Simulation summary

WHfO4 [Cmmm] by revPBE -> ΔHf -2.44 eV/atom
In3AsSb2 [#119] by PET-OMAD-S (machine-learned potential) -> second-order elastic constant C44 29.31 GPa, Poisson's ratio νH in the Hill approximation 0.295, empirical-model Hv 3.267 GPa, speed of sound (longitudinal, polycrystalline) 3.624 km s⁻¹, transverse acoustic velocity vT in polycrystalline form 1.955 km s⁻¹, θD from the mean sound velocity 203.8 K
Li2TaNbO6 [#146] by PBE -> calculated lowest direct bandgap 3.571 eV
Zr2Mo2C3Si [P63mc], -3% uniaxial strain along [0001] by r2SCAN -> volume per atom 12.7 A^3/atom
Hf2Ti3N5 [#71], (001) in-plane biaxial strain of +1.6%, no out-of-plane cell relaxation by PBEsol -> mean density of states in a window of roughly ±0.2 eV centred on EF 0.392 states/eV per atom, energy relative to the unstrained structure 10.55 meV atom⁻¹, ⟨σ∥⟩ (tension positive) 10.07 GPa
zinc metasilicate [#12] by PBE -> incompressibility 165 GPa [measured: ZnSiO3 (clinopyroxene P21/c): bulk modulus = 68 GPa (high-pressure phase)]
titanium mononitride, (110) in-plane biaxial strain of -1.5% by GFN1-xTB (tight binding) -> volume per atom 9.0 A^3/atom [measured: unstrained TiN (Fm-3m): volume = 9.51 Å³/atom (diffraction)]
CdIn [P-6m2] by LDA -> mean density of states in a window of roughly ±0.2 eV centred on EF 0.408 states/eV per atom, second-order elastic constant C11 60.50 GPa, second-order elastic constant C12 54.33 GPa, second-order elastic constant C13 45.16 GPa, second-order elastic constant C33 66.90 GPa, second-order elastic constant C44 -3.23 GPa
rhombohedral aluminum trifluoride by HSE06@PBE -> calculated lowest direct bandgap 10.49 eV [measured: band gap = 11.0 eV (approximate value)]
SnGeO2S2 [#65] by LDA -> volume per atom 15.4 A^3/atom
NbW2Ge3Si3 [#107] by PBEsol -> mean density of states in a window of roughly ±0.2 eV centred on EF 0.251 states/eV per atom
Nb2CN [#123] by r2SCAN (remark: doubtful) -> relative energy E_rel (reference: R-3m ordering) 48.13 meV atom⁻¹